With PBEsol, we obtain for Rb2InBiI6 [R3] a bulk modulus of 13 GPa.
Calculations on ordered Y2S0.5Te2.5 [C2/m] with r2SCAN yield a density of states within about 0.2 eV of the Fermi level of 0.091 states/eV per atom, a shear modulus (Hill average) of 20.21 GPa, a Young's modulus (Hill average) of 50.71 GPa, a Poisson's ratio (Hill average) of 0.255, a longitudinal speed of sound in a polycrystal of 3.460 km/s and a transverse speed of sound in a polycrystal of 1.985 km/s.
With PBEsol, we obtain for FeCo2Pt3 [Cm] a net moment of 1.21 μB per atom.
With B1WC, we obtain for selenious anhydride (SeO2) [Pmc21] (at 4 GPa) a theoretical smallest direct gap of 5.425 eV.
With GFN1-xTB (tight binding), we obtain for ordered Sn0.1Ge0.9 [I-4m2] a volume of 25.1 Å³ per atom.
When unstrained InTe (Fm-3m) is measured, the volume is 29.22 Å³/atom (diffraction). Calculations on indium(II) telluride (InTe) [Fm-3m] (+2.4% [111] uniaxial strain) with AM05 yield a volume of 30.1 Å³ per atom.
Calculations on HfZr3Si8 [P-1] with r2SCAN yield a density of 5.640 g/cm³, a mean distance to the nearest neighbour of 2.563 Å, a lattice constant a of 7.318 Å, a lattice constant b of 7.362 Å and a lattice constant c of 8.456 Å.
With MACE-MPA-0 (machine-learned potential), we obtain for ordered InSn0.5Ge0.5Te2 [P-1] (P-1 ordering) a volume of 30.4 Å³ per atom.
With r²SCAN+D3(BJ), we obtain for InAsS2 [R-3m] (remark: doubtful: it includes the strain energy of another functional's geometry) an energy of formation of -0.27 eV per atom.
Calculations on MgCrIn4Se8 [R3m] with SCAN+rVV10 (remark: doubtful: it includes the strain energy of another functional's geometry) yield an energy of formation of -0.72 eV per atom.
With PBEsol, we obtain for CuPt-ordered GaP0.5As0.5 (at 2 GPa) a lowest optical phonon at the zone centre (negative if imaginary) of 64.86 cm⁻¹.
Calculations on Nb4SiC2P [P-6m2] with RPA@r²SCAN yield an energy of formation of -0.75 eV per atom.
With HSE06, we obtain for MnNiTe [R3m] a largest spin moment on one atom of 4.286 μB.
Calculations on MgV2S4 [Fd-3m] with r2SCAN yield a density of states within about 0.4 eV of the Fermi level of 0.605 states/eV per atom, a spin polarisation near the Fermi level of 99.99 % and a largest spin moment on one atom of 1.924 μB.
With PBEsol, we obtain for Ni3CoSn3 [Cm] a net moment of 0.21 μB per atom.
With HSE06, we obtain for Sc3O4Br [P4/mmm] (fixed Lu3O4Br cell) a theoretical band gap of 3.57 eV.
With r²SCAN+D3(BJ), we obtain for CuGaP2Se6 [P-31c] an energy of formation of -0.25 eV per atom.
Calculations on Cd5ZnS3Se3 [P3m1] (ε_biax = -0.75% in the (10-10) plane) with MACE-MPA-0 (machine-learned potential) yield an energy relative to the unstrained cell of 0.645 meV/atom and a mean in-plane stress, positive in tension of -0.503 GPa.
Calculations on MnCo7 [Fm-3m] with LAK yield a density of states within about 0.2 eV of the Fermi level of 0.551 states/eV per atom, a spin polarisation near the Fermi level of -57.14 % and a largest spin moment on one atom of 3.278 μB.
With N12, we obtain for SrPdCu4 [P-6m2] (+0.75% biaxial strain in the (0001) plane) a volume of 16.4 Å³ per atom.
In experiments on unstrained ZnSnSb2 (I-42d), the band gap is 0.4 eV. With HSE06, we obtain for ZnSnSb2 [I-42d] (-2% biaxial strain in the (110) plane) a theoretical band gap of 0.52 eV.
Calculations on CrMoN2 [P4/mmm] with HSE06 (remark: doubtful) yield a largest spin moment on one atom of 2.736 μB.
Calculations on WRu4NiAl2 [R-3m] (ε_biax = +1.2% in the (10-10) plane) with r2SCAN yield a strain normal to the (10-10) plane of -0.893 %.
Calculations on CaZnOTe [P63mc] with r2SCAN yield an energy of formation of -1.79 eV per atom.
When Ar (fcc, Fm-3m) at ambient pressure is measured, the band gap is 14.15 eV. With GW (G₀W₀@HSE06), we obtain for argon (Ar) [Fm-3m] (at 4 GPa) a theoretical smallest direct gap of 13.79 eV.
Calculations on HfPd6Al [Amm2] with HSE06 yield an energy of formation of -0.93 eV per atom.
With N12-SX, we obtain for a freestanding sheet of ordered Hf0.25Zr0.25Ti0.5Se2 (uniaxial strain of +0.5% in the sheet plane, transverse to the shortest primitive vector) a theoretical smallest direct gap of 0.641 eV.
As measured, C6F6 (I41/a) has a volume of 12.62 Å³/atom (125 K, diffraction). With rVV10, we obtain for C6F6 [P21/c] a volume of 11.8 Å³ per atom.
Calculations on La2YBiTe2 [Imm2] (+1.2% [001] uniaxial strain) with TM yield a density of states within about 0.2 eV of the Fermi level of 0.556 states/eV per atom.
With MGGAC, we obtain for Ba2MgUO6 [Fm-3m] (ε_biax = +3% in the (111) plane) a theoretical band gap of 2.00 eV.
Calculations on Ru4Zn3Sn [I4/mmm] with PBEsol yield a volume of 14.0 Å³ per atom.
Calculations on BaSrAgBi [F-43m] with PBEsol (remark: without LO-TO splitting) yield a top optical phonon of 99 cm⁻¹.